According to PW91, orthorhombic Ge7C [#38] has a computed band gap of 0.00 eV.
According to PBEsol, tetragonal CaMnBi2 intermetallic [#129] (+1.2% isotropic strain within the (100) plane) (remark: doubtful) has a strain energy E_s of 1.053 meV/atom.
According to PBE, Ti2CN [R-3m] (+2.4% uniaxial strain along [1-100], other dimensions held) has a mean nearest-neighbour distance of 2.152 angstrom, a shortest Ti–X distance (X in the first shell) of 2.150 angstrom and a maximum first-shell Ti–neighbour separation r_max of 2.191 angstrom.
According to PBEsol, LiAg3Ir2O6 [C2/m] has a magnetic moment per atom of 0.16 μ_B/atom.
According to r2SCAN, layered perovskite Sr2Nb2O7 [#36] (-1.5% isotropic strain within the (100) plane) has an a-axis length of 4.000 angstrom, a b of 26.50 angstrom, a cell parameter along the c axis of 5.651 angstrom, a volumetric mass density of 5.246 g/cm3, a mean nearest-neighbour distance of 2.011 angstrom and a shortest Nb–X distance (X in the first shell) of 1.813 angstrom. In experiments on Sr2Nb2O7 (Cmc21), a = 3.933, b = 26.726, c = 5.683 Å (diffraction, on the paper's own axes). In experiments on unstrained Sr2Nb2O7 (Cmc21), the density is 5.1 g/cm³ (X-ray density).
According to WC, Pt3CoB4 [Pm] has an electronic density of states near the Fermi level (within about 0.2 eV) of 0.245 states/eV per atom.
At the LDA level, monoclinic SiO2 [#5] (-2% isotropic strain within the (001) plane) shows an average volume per atom of 16.1 Å³ per atom. When unstrained SiO2 (P3121) is measured, the volume is 12.58 Å³/atom (diffraction).
At the rSCAN level, rock-salt ZrN shows a C44 of 126.7 GPa, a Poisson's ratio (Voigt–Reuss–Hill average) of 0.250, a longitudinal acoustic velocity (polycrystalline average) of 8.119 km s⁻¹, an isotropic aggregate V_S of 4.689 km s⁻¹ and a Debye temperature (elastic) of 676.6 K. Experimentally, it has a C44 of 138 GPa (295 K, neutron scattering), a Poisson's ratio of 0.25 and a Debye temperature of 515 K (B1, calorimetric, computed per mole of metal atoms only, low-temperature specific heat).